DFT results

When Hf2AlSi2 (Immm) is calculated with r²SCAN, the shear modulus is 88 GPa and the elastic modulus (E) is 220 GPa.
When RhIr2Sn3 (Amm2, orthorhombic) (spin-orbit: if heavy) is calculated with Ziman's formula (on r²SCAN's electron-phonon coupling, with PBEsol's spin-orbit correction), the phonon-limited TCR at 300 K (r2SCAN, including any SOC correction) is 0.351 % per K.
When HgGaAlSiAs4 (P-421m) is calculated with r²SCAN+rVV10, the shear modulus is 41 GPa and the elastic modulus (E) is 104 GPa.
When Ta5Ru3 (R-3m, rhombohedral) is calculated with r²SCAN, the ΔEf is -0.35 eV/atom.
When Pt2SiS2 (Pbcn, orthorhombic) is calculated with r²SCAN, the volume is 17.1 Å³/atom.
When SnTe (P213) is calculated with r²SCAN, the magnetization M is 0.00 μB/atom.
We ran HSE on wurtzite MgSe (P63mc) and found that its theoretical band-gap energy is 3.68 eV. In experiments on MgSe (zinc blende, F-43m), the band gap is 4.05 eV (300 K).
We ran r²SCAN with spin-orbit coupling, by independent particles and with the shift to HSE06's gap on Tc3GaAl2Si3 (Pmmn, orthorhombic) (gap: HSE06, wavelength: 1550, thickness: 500) and found that its polarization-dependent absorption edge shift including spin-orbit effects is 0.17 eV, its linear absorption coefficient at a wavelength of 1550 nm including spin-orbit effects is 0 per μm, its maximum theoretical photovoltaic efficiency of a 500 nm thick absorber layer including spin-orbit coupling is 17.6 % and its ε∞ (IPA+SOC) is 15.90.
We ran GGA-PBEsol on ScSiS (P3m1, trigonal) and found that its shear modulus is 53 GPa and its elastic modulus (E) is 136 GPa.
We ran r²SCAN+U on K4HgNiO4 (I4_1/amd, tetragonal) and found that its bulk modulus K is 34 GPa.
We ran Meep, on r²SCAN+rVV10 with the gap of HSE06 on La4O4TeSe (Cmmm, orthorhombic) and found that its wire-grid PER at 193 nm is 41.1 dB and its optical transmission through the wire-grid polarizer (WGP) at 193 nm is 26 %.
When beta-HgS (F-43m) is calculated with r²SCAN, the ΔEf is -0.21 eV/atom. In experiments on it, the formation enthalpy is -0.278 eV/atom (metacinnabar, 298 K).
We ran r²SCAN on OsWRe2O12 (R-3m, rhombohedral) and found that its volume is 13.2 Å³/atom.
We ran HSE06 with independent particles on Cs3MnH5 (I4/mcm) and found that its Vd (HSE06 bands) is 19.0, its ion-clamped IPA dielectric constant computed on HSE06 bands is 2.96 and its linear absorption coefficient at a wavelength of 193 nm from HSE06 hybrid-functional bands is 49.73 per μm.
When Ca3SnTe4 (Pm-3m, cubic) is calculated with r²SCAN, the shear modulus is 26 GPa and the elastic modulus (E) is 64 GPa.
We ran r²SCAN+rVV10, from the Fermi surface on BiGeO4 (P2/c) and found that its average Drude plasma frequency is 2.25 eV.
We ran r²SCAN on CrO2 (chromium dioxide) (I4/m, tetragonal) and found that its bulk modulus K is 134 GPa. In the lab, CrO2 (P42/mnm) shows a bulk modulus of 235 GPa (powder, high-pressure X-ray diffraction).
We ran r²SCAN on V11ReSi4 (I-42m, tetragonal) and found that its theoretical band-gap energy is 0.00 eV.
We ran the Boltzmann equation for a metal (r²SCAN, scaled by Ziman's formula, with PBEsol's spin-orbit correction) on WP (tungsten phosphide) (I4_1md, tetragonal) (spin-orbit: if heavy) and found that its phonon contribution to the resistivity at 77 K from Ziman's formula with the r2SCAN functional and any spin-orbit coupling (SOC) correction is 3.89 micro-ohm cm.
When Be2TeSe (P-4m2, tetragonal) (temperature: 300) is calculated with r²SCAN+rVV10, the maximum directional lattice thermal conductivity at 300 K from the Boltzmann transport equation with r2SCAN is 54.00 W/m-K, the isotropic average of the lattice thermal conductivity tensor at 300 K without isotopic disorder (phonon Boltzmann equation, r2SCAN meta-GGA) is 73.61 W/m-K, the relative weight of four-phonon processes in the scattering of heat-conducting phonons at 300 K (r2SCAN Boltzmann transport) is 6.4 %, the thermal-conductivity-weighted median phonon mean free path at 300 K from r2SCAN BTE calculations is 126.4 nm, the lattice thermal conductivity along the a axis at 300 K from the Boltzmann transport equation with r2SCAN is 54.00 W/m-K and the lattice thermal conductivity along the b axis at 300 K (BTE, r2SCAN) is 54.00 W/m-K.
When NaGaSb4 (F222, orthorhombic) is calculated with DD-RSH-CAM with spin-orbit coupling, the theoretical bandgap difference (lowest direct − fundamental, DD-RSH-CAM) is 0.05 eV.
We ran G0W0@r²SCAN on Nb3SiO6F6 (Im-3m, cubic) and found that its G0W0 band narrowing at the Fermi level (r2SCAN starting point) is 3 %, its width of the occupied bands in r²SCAN-based single-shot GW is 0.30 eV and its G_0W_0(r²SCAN) QP spectral weight Z at the Fermi energy is 0.57.
We ran r²SCAN+U on monoclinic WO3 (P21/c) and found that its mass density is 7.21 g/cm³ and its formation energy ΔEcp relative to the most competing phases is -57 meV atom⁻¹. Experiment gives it a density of 7.2 g/cm³ (monoclinic).
We ran r²SCAN on SrLaZnTl (Cmcm, orthorhombic) (remark: the magnetic order is undecided) and found that its magnetization M is 0.00 μB/atom.
We ran r²SCAN+U on MgMoO4 (magnesium molybdate) (I4_132, cubic) and found that its volume is 14.2 Å³/atom. When MgMoO4 (C2/m) is measured, the volume is 13.23 Å³/atom (293 K, diffraction).
We ran r²SCAN on Pd5BH4 (I4/m) and found that its theoretical band-gap energy is 0.00 eV.
When MgAl2As2 (R-3m, rhombohedral) is calculated with r²SCAN, the ΔEf is -0.47 eV/atom.
When LaNbO4 (lanthanum niobate) (C2/c, monoclinic) is calculated with HSE, the theoretical Eg^dir is 5.40 eV. Experimentally, LaNbO4 (monoclinic fergusonite, C2/c) has a band gap of 4.35 eV (powder, UV-vis diffuse reflectance).
We ran r²SCAN on Cd3Ni2InO6 (C2/m, monoclinic) and found that its magnetization M is 0.29 μB/atom.
We ran r²SCAN+rVV10 on rock-salt ytterbium telluride and found that its theoretical band-gap energy is 0.00 eV. In experiments on it, the band gap is 2.0 eV.
When V2O3 (vanadium sesquioxide) (Pbcn, orthorhombic) (double counting: following, bands: r2scan, kelvin: 600) is calculated with r²SCAN+DMFT at 600 K, the relative change in resistivity for a tenfold reduction in the assumed scattering rate is 8 %, the S²σ (paramagnetic, DMFT, T = 600 K) is 0.3 μW/(cm K²) and the paramagnetic-state electron thermal conductivity at 600 K from dynamical mean-field theory is 0.7 W/m-K.
When La12Sc7Ga12SbO48 (R-3) is calculated with r²SCAN, the mass density is 5.74 g/cm³, the formation energy ΔEcp relative to the most competing phases is 18 meV atom⁻¹ and the energy of cohesion is 6.23 eV/atom.